Calculated properties

Calculations on NbAl2Mn3 (P4/mmm) with HISS yield an electronic density of states near the Fermi level (within about 0.2 eV) of 0.244 states/eV per atom, a spin polarization near EF of -11.43 % and a maximum local spin moment of 4.233 μ_B.
With r2SCAN, we obtain for sodium magnesium phosphate (NaMgPO4) (I-4) (at 20 GPa) (remark: without LO-TO splitting) a top zone-centre optical mode of 1130 cm^-1.
With PBEsol, we obtain for Hf3ZrC2N2 (P4mm) (on the lattice of Hf3TiC2N2) a basal-plane resistivity due to electron-phonon scattering at 300 K of 8.701 uOhm cm, a 300 K lattice-scattering resistivity along c of 19.62 uOhm cm, an EPC constant λ of 0.336 and an electron mean free path at 300 K of 13.62 nm.
Calculations on Na5Sn2 (R-3m) with HSE06 yield a ΔHf of -0.19 eV per atom.
With SevenNet-l3i5 (machine-learned potential), we obtain for BaPdGe3 (Fmm2) an atomic volume of 22.5 A^3/atom.
With PBEsol+D3(BJ), we obtain for PbMg2ZnSe4 (Pm) (remark: doubtful: it includes the strain energy of another functional's geometry) a ΔHf of -0.72 eV per atom.
With LDA, we obtain for MgPbS2 (P63mc) a bulk modulus K of 51 GPa.
Calculations on thorium(IV) phosphide (Th3P4) (R-3m) with PBEsol yield a ΔHf of -1.17 eV per atom. When Th3P4 (I-43d) is measured, the formation enthalpy is -1195.1 kJ/mol (298 K, relative to white phosphorus).
With r²SCAN+D3(BJ), we obtain for Ca2H2BrI (P4mm) a ΔHf of -1.55 eV per atom.
With r2SCAN, we obtain for cadmium diphosphide (CdP2) (Pna21) (-1.5% uniaxial strain along [010]) (remark: without LO-TO splitting) a top zone-centre optical mode of 465 cm^-1. When unstrained CdP2 (P43212) is measured, the highest zone-centre phonon is 465.7 cm⁻¹ (single crystal, infrared reflectance).
Calculations on Li2TlBiO4 (I-42m) with r²SCAN+D4 yield an electron effective mass of 0.86 m₀.
Calculations on Pb3SnO6 (R-3) with LDA yield a relative permittivity εr (electronic contribution, averaged over directions) of 7.262, a directionally averaged long-wavelength refractive index of 2.695 and a minimum optical phonon frequency ω_min at the Γ point (imaginary modes negative) of 72.86 cm^-1.